With r2SCAN-D4/SMD//B3LYP-D4, we obtain for the reaction Si(GeH<sub>3</sub>)(OH)<sub>2</sub>-GeH<sub>3</sub> + HF + CH3COOH (aq, Si-Ge cleavage, SiGe cluster model) (3 further explicit waters, etchant at 1 mol/L, its parts already together, associative path) (remark: this method missed its lab check; ωB97M-V's barriers for Ge and SiGe are far above those from measured etch rates) a Gibbs energy of activation at 25 °C taken as the largest increase from the reactants or any preceding minimum of 48.2 kJ/mol and a log10 of the pseudo-first-order Eyring rate constant per bond in s⁻¹ at 25 °C and 1 mol/L preassociated etchant of 4.3.
With DFT-HSE06, we obtain for interstitial Ga in β-Ga2O3 (space group C2/m) (net spin 0 μB at charge +3 and 1 μB at charge +2) (remark: one charge is never the lowest (negative U); from an extrapolated curve; such barriers missed their lab check, and real ones can be far lower) an electron capture barrier E<sub>b</sub> (classical, CCD, initial charge state q = +3) of 0.13 eV and a ΔE<sub>b</sub> for e⁻ capture (Marcus), initial charge state +3 of 0.15 eV.
With DFT-r2SCAN, we obtain for aluminum at the coincidence-lattice interface of molybdenum (110) with the titanium-terminated (111) face of TiN (one solute atom per 0.98 nm², matched at 14:13 surface cells, rotated by 0.8°, TiN strained by 0.2% and -2.7%) (remark: not checked against measurements; an idealized interface, with no sites tried inside the TiN) a free-surface segregation energy, solute on the TiN fracture surface, referenced to a substitutional site in bulk molybdenum (negative if bound) of 0.65 eV.
Calculations on an F atom (in F5Mo; bonded to Mo) of the adsorbed product of the step MoF6 → MoF5* + F* on bare Ru(0001) (coverage 0.99 per nm²) with r2SCAN on r2SCAN+rVV10 geometries (remark: the product may have lower forms) yield a Q<sub>Bader</sub> of F (ground state) of -0.58 e, a q<sub>Bader</sub>(F) with the core hole (hole charge included) of 0.02 e and a change in adsorbate Bader electron population from the ground state to the core-hole state (overestimates electron transfer) of 0.78.
Calculations on substitutional Pb on the Zr site in ZrO<sub>2</sub> (space group #137) with DD-RSH-CAM (remark: this charge state isn't settled) yield a d<sub>NN</sub>(Pb–O) at q = +2 of 2.06 Å, a magnitude of the Pb displacement from its lattice site for defect charge +2 of 0.04 Å, a d<sub>NN</sub>(Pb–O) at q = 0 of 2.08 Å, a magnitude of the Pb displacement from its lattice site for defect charge 0 of 0.00 Å, a d<sub>NN</sub>(Pb–O) at q = -2 of 2.40 Å and a magnitude of the Pb displacement from its lattice site for defect charge -2 of 0.00 Å.
With transition-state theory on HSE06-D3(BJ)//r2SCAN+rVV10, we obtain for (cyclopentadienyl)trimethoxohafnium adsorbed on a full inhibitor layer of bis(dimethylamino)dimethylsilane (bound by SiMe2(NMe2)2 + H* → SiC4H12N* + C2H7N; 1.7 per nm²) on a-HfO<sub>2</sub> with an OH site density of 6.7 sites/nm² (1.19 nm² cell, gas at 10 Pa) (remark: not checked against measurements; one patch of a glass that a learned potential made; with estimated vibrations) a log10 of the fractional coverage of physisorbed or chemisorbed intact molecules in equilibrium with the gas at 250 °C, not counting reactions of -6.2.
Calculations on thermal ALD of PtSi on Si-terminated PtSi(011) (axes b < a < c) from PtF6, then Si3H8 (doses: 10 Pa for 2 s then 100 Pa for 10 s, with 5 s purges) with a mean-field microkinetic model on optB88-vdW//rev-vdW-DF2 (worse than guessing on published processes) (remark: this model missed its lab check; some by-products' volatility is assumed; saturation is unsure, as dense layers rebuild the surface; self-limited growth, off the film's composition) yield a net Pt gain per ALD cycle at a substrate temperature of 100 °C of 4.5 atoms/nm² and a net Si gain per ALD cycle at a substrate temperature of 100 °C of 0.054 atoms/nm².
With r2SCAN (VASP), we obtain for Tl on Si's site at the extrinsic stacking fault on (111) in Si (space group Fd-3m) (charge -1) a net atomic charge of Tl from Bader analysis, site nearest the fault plane of -0.3 e, a closest thallium–silicon contact at the position nearest the plane of the fault of 2.522 Å, a Tl off-site displacement (site nearest the fault plane) of 0.00 Å, a Q<sub>Bader</sub>(Tl), far from the fault of -0.3 e, a shortest Tl–Si bond length far from the fault of 2.525 Å and a Tl off-site displacement (far from the fault plane) of 0.00 Å.
Calculations on an O atom (bonded to 2 Ga and 1 Zn; 3.50 Å from the defect) at an O vacancy holding one H (charge +1; as H on metal; the missing O was bonded to 1 In and 3 Zn; nearest metals Zn at 1.8 Å, Zn at 2.0 Å, In at 2.2 Å, Zn at 2.6 Å and Ga at 3.3 Å) in amorphous InGaZnO<sub>4</sub> with DFT-r2SCAN (remark: not checked against measurements; a learned potential made the glass; without the cell's charged background, about 0.2 eV higher per unit of positive charge; with the core hole its sign may differ) yield an initial-state O 1s core-level shift (CLS) from the mean O binding energy in the defect-free film of 0.05 eV and an initial-state contribution to the O 1s binding energy shift, referenced to the same atom with no defect present of 0.01 eV.
Calculations on O migration by the interstitial mechanism in Al (space group Fm-3m) with RPBE + harmonic transition-state theory on rescaled r2SCAN geometries and vibrations (remark: the same calculation in r2SCAN missed its lab check on diffusivities) yield a common logarithm of the diffusion constant in m² s⁻¹ at 100 °C of -20.0, a common logarithm of the diffusion constant in m² s⁻¹ at 400 °C of -13.7, a common logarithm of the diffusion constant in m² s⁻¹ at 800 °C of -10.8, an Arrhenius activation energy E<sub>a</sub> of diffusion at 400 °C of 1.05 eV and a log10 of the diffusion pre-exponential factor D<sub>0</sub> (m²/s) at 400 °C of -5.9.
Calculations on an interstitial Zn atom in α-AlF<sub>3</sub> with DD-RSH-CAM (remark: a lower state may be missing; this method missed its lab check on levels) yield a zero-phonon energy for hole capture at a centre of charge +1 of 9.87 eV, a d<sub>FC</sub> (hole capture, initial charge state +1) of 2.28 eV, an average phonon energy for hole capture in charge state +1 of 58 meV, a lower limit of the Huang-Rhys parameter for hole capture at q = +1 of 39.2, a classical NMP hole-capture barrier (initial charge state +1) of 6.32 eV and an emission maximum assuming radiative hole capture by a center of charge +1 of 7.59 eV.
With PBE0-D3(BJ)//ωB97X-D3(BJ), we obtain for the gas-phase abstraction Rh(C2H4)2(acac) + CH3 → Rh(CH3C(O)CHC(CH2)O)(C2H4)2 + CH4 (acac: acetylacetonate) (remark: the same calculation in ωB97M-V missed its lab check on transition metals' reaction enthalpies) a ΔH<sub>rxn</sub> at 298 K of -46.8 kJ/mol.
With r2SCAN with semicore states, we obtain for a Zn atom (bonded to 4 O at 1.92 to 2.10 Å) in a-InZnO (In:Zn = 1:5) (defect-free, quenched sample 1) (remark: such values missed their lab check; a learned potential made the glass) a ⁶⁷Zn quadrupole coupling constant (C_Q) of 19.3 MHz.
Calculations on an isolated pair of neutral Cr and Sn atoms (lowest electronic state found, spin-unrestricted) with scalar-relativistic ωB97M-V (remark: unlike r2SCAN's) yield a number of spin-up minus spin-down electrons with the atoms 1.4 Å apart of 2.
Calculations on the gas-phase reaction Ir(CH2CHCH2)(CO)3 → Ir(CH2CHCH2)(CO)2 + CO with optB88-vdW//PBE0-D3(BJ) (remark: not checked against measurements) yield an enthalpy of reaction at 298 K of 76.0 kJ/mol.
Calculations on interstitial carbon near the interfaces of SiO<sub>2</sub> on the polar basal faces of 4H-SiC (3.3 Å into the amorphous SiO2 from interface 1, the Si face, (0001), of 4H-SiC against SiO2, bonded to 1 O + 1 Si at charge +2, bonded to 1 O + 2 Si at charge -2) with DFT-r2SCAN (remark: one site in one model; one charge is only metastable; includes a wider rearrangement of the stack; the same calculation in HSE06 missed its lab check) yield a Fermi level above the 4H-SiC VBM at which charge states +2 and +1 have equal formation energy of -0.12 eV.
Calculations on polar orthorhombic Hf<sub>0.5</sub>Zr<sub>0.5</sub>O<sub>2</sub> (space group 29) with cation-site Ca at 3.12% and compensating O vacancies on 1.56% of the O sublattice ((001) film at +2% biaxial strain, one quasi-random Zr16Hf15CaO63 cell, lowest unconstrained path found for polarization reversal in 32 formula units) with DFT (LDA) (remark: not checked against measurements; the path passes a structure below both polar states; its saddle is one of uniform reversal) yield a polarization switching barrier of 22.1 meV per formula unit.
Calculations on the removal of one surface atom as PtCl2(g) on Pt(111) surface carrying 11.2 adsorbed chlorine atoms per nm², with no termination before adsorption (0.80 nm² cell) with r2SCAN+rVV10 (remark: not checked against measurements; a rebuilt layer, which a real surface needn't reach; an upper bound) yield an energy cost of removal at the easiest site found, with any ligands abstracted from the surface of 2.33 eV.
With ωB97X-D3(BJ), we obtain for the reactant complex of the gas-phase abstraction Ru(cymene)(chd) + H → Ru(cyclo[C(C(CH3)2)CHCHC(CH3)CHCH])(chd) + H2 (doublet; chd: 1,3-cyclohexadiene, cymene: p-cymene) a relative entropy at 298 K and 1 bar (vs. separated reactants) of -97.0 J/(mol K), a Ru–H bond length (additional bond between the reactants) of 1.62 Å, an order of the additional ruthenium-hydrogen bond between the two reacting species from Mayer analysis of 0.83, a Hirshfeld partial charge summed over the first reactant's atoms of 0.10 e and a net spin population on the first reactant fragment of 0.91.
With r2SCAN+rVV10, we obtain for Nb on free-standing graphene with an N_4 divacancy (N substituting rim carbons) (where it lands) (remark: this method missed its lab check) a vertical distance from the sheet midplane of 0.91 Å.
With r2SCAN with semicore states, we obtain for an O atom (bonded to 1 In and 2 Ga at 1.82 to 2.21 Å) in amorphous 2:1:1 indium-gallium-zinc oxide (defect-free, quenched sample 1) (remark: such values missed their lab check; a learned potential made the glass) a ¹⁷O quadrupole coupling constant (C_Q) of 5.11 MHz.
Calculations on Ta<sub>5</sub>Sb<sub>4</sub> (space group #87) with DFT-r2SCAN yield a cell length a of 10.306 Å and a unit-cell parameter c of 3.573 Å. Measurements on it find a = 10.236, c = 3.542 Å (293 K, diffraction).
With DFT-PBEsol, we obtain for the P_Si substitutional defect at the coincidence-site-lattice interface of Si-terminated CoSi<sub>2</sub>(111) and Ru(0001) (one solute atom per 0.86 nm², matched at 7:13 surface cells, rotated by 5.2°, Ru strained by 2% and 2%) (remark: the same calculation in r2SCAN missed its lab check; an idealized interface, with no sites tried inside the Ru; the conductor would break within itself first) a change in ideal work of separation per segregant atom, Rice-Wang thermodynamic model, segregant on the CoSi<sub>2</sub> fracture surface (negative if embrittling) of -0.40 eV.
Calculations on atomic I adsorbed on Si-terminated Mo3Si(110) precovered with 8.9 Si per nm² (1.35 nm² cell) with r2SCAN+rVV10//rev-vdW-DF2 (remark: the same calculation in rev-vdW-DF2 missed its lab check on clean surfaces) yield an adsorbate binding energy (negative = attractive) of -2.60 eV and an adsorption energy relative to that on the clean surface (positive = destabilized) of -0.05 eV.
With DFT-PBEsol, we obtain for wurtzite-type AlN with scandium substituted on 33.3% of the cation sites ((0001) film at -3% biaxial strain, one quasi-random Al32Sc16N48 cell, single domain) (remark: not checked against measurements) an e<sub>33</sub> of 1.56 C/m², an e<sub>31</sub> of -0.79 C/m², an e<sub>15</sub> of -0.48 C/m² and a substrate-clamped piezoelectric coefficient (e<sub>31</sub>,f) of -1.58 C/m².
With RPBE//r2SCAN+rVV10, we obtain for the reaction H2O → OH* + H* (dissociative adsorption) on clean (110) surface of Mo (1.12 nm² cell) (remark: r2SCAN+rVV10 missed its lab check on barriers) a surface reaction barrier from the adsorbed reactant, E<sub>act</sub> of 0.54 eV, a TS energy vs. separated reactants of 0.25 eV and a reverse reaction barrier of 1.68 eV.
With DFT-PBEsol, we obtain for interstitial C at the coincidence interface of tetragonal MoSi2(110) with TiN(001) (one solute atom per 1.06 nm², matched at 6:12 surface cells, rotated by 1.7°, TiN strained by 2.7% and -3.8%) (remark: the same calculation in r2SCAN missed its lab check; an idealized interface, with no sites tried inside the TiN) a change in ideal work of separation per segregant atom, Rice-Wang thermodynamic model, segregant on the TiN fracture surface (negative if embrittling) of 1.40 eV.
Calculations on the gas-phase dissociative electron attachment e⁻ + PHEt → PH⁻ + C2H5 with CCSD(T)//ωB97X-D3(BJ) (remark: not checked against measurements) yield a minimum energy thermochemically required for the reaction at 0 K of 1.74 eV.
With optB88-vdW//rev-vdW-DF2, we obtain for surface-bound SiF<sub>2</sub>I<sub>2</sub> on (10-11)-oriented hexagonal MoSi<sub>2</sub> with silicon termination (remark: the same calculation in rev-vdW-DF2 missed its lab check) an adsorbate binding energy (negative = attractive) of -0.66 eV and a formation energy referenced to gas-phase HF, SiH<sub>4</sub>, HI and H<sub>2</sub> of -4.56 eV.
Calculations on a two-atom system of uncharged B and Mg in free space (lowest electronic state found, classical scattering by the repulsive part of the potential, B striking Mg at rest, by laboratory energy) with scalar-relativistic r2SCAN (remark: not checked against measurements) yield a nuclear contribution to the stopping cross section at 144 eV of 97.6 eV Å², a nuclear contribution to the stopping cross section at 433 eV of 142 eV Å², a nuclear contribution to the stopping cross section at 1445 eV of 183 eV Å² and a nuclear contribution to the stopping cross section at 4334 eV of 178 eV Å².
With r2SCAN with spin–orbit coupling, we obtain for D024 TiPd<sub>3</sub> (r2SCAN structure) a ρ₀λ product along a (constant mean free path approximation) of 46.3 ×10⁻¹⁶ Ω m², a (ρ₀λ)_c, constant mean free path of 27.9 ×10⁻¹⁶ Ω m² and a resistivity scaling figure of merit ρλ (constant-λ approximation, from orientation-averaged σ) of 38.0 ×10⁻¹⁶ Ω m².
With r2SCAN on HSE06 geometries, we obtain for substitutional Cu on the Si site in zincblende SiGe (an ordered alloy, charge 0, spin 1/2, about Cs symmetry, nucleus: Ge with 1 Cu at 2.39 Å and 3 Si at 2.39 to 2.40 Å, with the most spin) (remark: not the lowest state that a search found; not HSE06's ground state; probably depends on the cell's size; a mean over unlike nuclei or directions; sensitive to the k-mesh; rough, as it's sensitive to the k-mesh; the isotropic part lacks core polarization) an isotropic hyperfine coupling A<sub>iso</sub> of the ⁷³Ge nucleus of -50.8 MHz and an anisotropic ⁷³Ge hyperfine coupling constant b (A∥ = a + 2b) of -10.6 MHz.